Computed values

- BaSrRh2O6 in P3m1, +2.4% biaxial strain in the (0001) plane: PET-OMat-S (machine-learned potential) volume 15.3 A^3/atom
- ScInGaNiO6 in R3: mBEEF calculated bandgap 0.00 eV
- Sr-Ni-Ga-Al compound SrNi2GaAl in I-4m2: MACE-MPA-0 (machine-learned potential) ΔH_f -0.34 eV atom⁻¹
- YInTa2O8 (yttrium indium tantalum oxide) in P2: r2SCAN+rVV10 (remark: doubtful: it includes the strain energy of another functional's geometry) ΔH_f -3.16 eV atom⁻¹
- BaZrN2 (barium zirconium nitride) in P4/nmm, +3% uniaxial strain along [001]: r²SCAN volume 18.5 A^3/atom
- Cr4AuGeC2 in P-6m2: SevenNet-0 (machine-learned potential) incompressibility 209 GPa
- gamma-MoC in P-6m2: SCAN average DOS within approximately ±0.2 eV of the Fermi level 0.194 states/eV per atom, average electron speed at the Fermi level 5.861 10⁵ m/s
- Mn-Fe-Ga compound Mn2FeGa in P4/mmm: MS2 net spin moment 1.52 μ_B/atom [measured: Mn2FeGa (tetragonal Heusler (D0_22-type), I4/mmm): saturation moment per atom = 0.1775 μB (5 K, magnetometry)]
- Ba-Au-Sn compound BaAuSn in Pnma: PET-OMat-S (machine-learned potential) ΔH_f -0.69 eV atom⁻¹
- Fe-Co-Ni compound Fe5Co2Ni5 in C2/m: HSE (remark: doubtful: it includes the strain energy of another functional's geometry) ΔH_f -0.16 eV atom⁻¹
- Ba2Cu3O5 (barium copper oxide) in Cmmm: PET-OMat-S (machine-learned potential) (remark: without LO-TO splitting) highest optical phonon frequency at Γ 546 cm⁻¹
- Au-Cu-In compound Au7Cu2In2 in Immm: MACE-MPA-0 (machine-learned potential) incompressibility 101 GPa